First-principles data

1. Al₅N₂Sb₃ (Imm2): HSE06 (remark: without LO-TO splitting) highest optical phonon frequency at Γ 684 1/cm
2. InGa₂BAs₄ (R3m): HSE06 (remark: without LO-TO splitting) highest optical phonon frequency at Γ 645 1/cm
3. HfSnSe₂Te₂ (P3̄m1): rVV10 (remark: without LO-TO splitting) highest optical phonon frequency at Γ 223 1/cm
4. Hf2TiTaN (P4/mmm): HSE06 (remark: without LO-TO splitting) highest optical phonon frequency at Γ 557 1/cm
5. NbAs2 (C2/m), +1.5% biaxial strain in the (100) plane: PBEsol (remark: without LO-TO splitting) highest optical phonon frequency at Γ 287 1/cm [lab value: unstrained NbAs2 (monoclinic, C2/m): highest zone-centre phonon 300 cm⁻¹ (single crystal, 10 K, polarized Raman scattering)]
6. PbGe7 (R3): PBEsol (remark: without LO-TO splitting) highest optical phonon frequency at Γ 249 1/cm
7. ordered BiTeSe₀.₅S₀.₅ (P1̄), in the Sb₂Te₂SeS lattice: PBEsol (remark: without LO-TO splitting) highest optical phonon frequency at Γ 257 1/cm
8. SnHfO4 (Pmn21): r2SCAN (remark: without LO-TO splitting) highest optical phonon frequency at Γ 788 1/cm
9. BaAu₂SnTe₂Se₂ (C2): PBEsol (remark: doubtful: it relaxed to a cell whose proportions differ from the given one's by over 8%; without LO-TO splitting) highest optical phonon frequency at Γ 210 1/cm
10. In5As3SO2 (Pmm2), -1.6% uniaxial strain along [100]: PET-OMat-S (machine-learned potential) (remark: without LO-TO splitting) highest optical phonon frequency at Γ 470 1/cm
11. aluminum tin oxide Al₄SnO₈ (C2/m): PBEsol (remark: without LO-TO splitting) highest optical phonon frequency at Γ 843 1/cm
12. Ta₄C₂PS (P6̄m2): SevenNet-l3i5 (machine-learned potential) (remark: without LO-TO splitting) highest optical phonon frequency at Γ 516 1/cm
13. Al₃As₂Sb (P3m1), external pressure of 4 GPa: r2SCAN (remark: without LO-TO splitting) highest optical phonon frequency at Γ 404 1/cm
14. GeSiCSn (P3m1): MACE-MPA-0 (machine-learned potential) (remark: without LO-TO splitting) highest optical phonon frequency at Γ 617 1/cm
15. CaTaGe (P4/nmm): PET-OMAD-S (machine-learned potential) (remark: without LO-TO splitting) highest optical phonon frequency at Γ 222 1/cm
16. Sc-Ag-Ga compound Sc₃AgGa₂ (P4/mmm): r2SCAN (remark: without LO-TO splitting) highest optical phonon frequency at Γ 228 1/cm
17. TlCdRhCl6 (P312), -1% biaxial strain in the (10-10) plane: PET-OMAD-S (machine-learned potential) (remark: without LO-TO splitting) highest optical phonon frequency at Γ 314 1/cm
18. zinc bismuth titanium oxide ZnBi₂TiO₆ (R3): PBEsol (remark: doubtful: two programs disagree under PBEsol; without LO-TO splitting) highest optical phonon frequency at Γ 673 1/cm
19. ordered Ga₀.₄Al₀.₆As₀.₈P₀.₂ (R3m): r2SCAN (remark: without LO-TO splitting) highest optical phonon frequency at Γ 439 1/cm
20. La-Pd-Cu-Zn compound LaPdCuZn (R3m): r2SCAN (remark: without LO-TO splitting) highest optical phonon frequency at Γ 198 1/cm
21. ordered Sc₂P₀.₅As₀.₅Bi (P2/m), shear strain of +1.8% between the [010] and [001] directions: PBEsol (remark: without LO-TO splitting) highest optical phonon frequency at Γ 301 1/cm
22. CsIO₃ (R3m), in the RbIO₃ lattice: PBEsol (remark: without LO-TO splitting) highest optical phonon frequency at Γ 709 1/cm
23. CsH2I (Pmmn): WC (remark: without LO-TO splitting) highest optical phonon frequency at Γ 4150 1/cm
24. zirconium telluride Zr₃Te₂ (I4/mmm): HSE06+D3(BJ) (remark: without LO-TO splitting) highest optical phonon frequency at Γ 235 1/cm
25. cesium gold bromide Cs₃Au₂Br (Immm), external pressure of 4 GPa: r2SCAN (remark: without LO-TO splitting) highest optical phonon frequency at Γ 129 1/cm
26. BaAl₂Se₂Te₂ (Cccm), [100] axis strained uniaxially by +2%: r2SCAN (remark: without LO-TO splitting) highest optical phonon frequency at Γ 395 1/cm
27. Nb-Mo-Pd compound NbMoPd (P4/nmm): HSE06 (remark: without LO-TO splitting) highest optical phonon frequency at Γ 282 1/cm
28. sodium gallium oxide NaGaO₂ (I4̄2d): PBEsol (remark: without LO-TO splitting) highest optical phonon frequency at Γ 710 1/cm
29. IrNiCuAl (F-43m): PBEsol (remark: without LO-TO splitting) highest optical phonon frequency at Γ 324 1/cm
30. chalcopyrite CuGaS₂ (I4̄2d), [110] axis strained uniaxially by -1%: r2SCAN (remark: without LO-TO splitting) highest optical phonon frequency at Γ 364 1/cm [lab value: unstrained CuGaS2 (chalcopyrite, I-42d): highest zone-centre phonon 372 cm⁻¹ (Raman spectroscopy)]
31. Ge₃Se₄O₂ (P1), (010)-plane biaxial strain: +1.2%: r2SCAN (remark: without LO-TO splitting) highest optical phonon frequency at Γ 790 1/cm
32. ZrWSi (Ima2): PBEsol (remark: without LO-TO splitting) highest optical phonon frequency at Γ 426 1/cm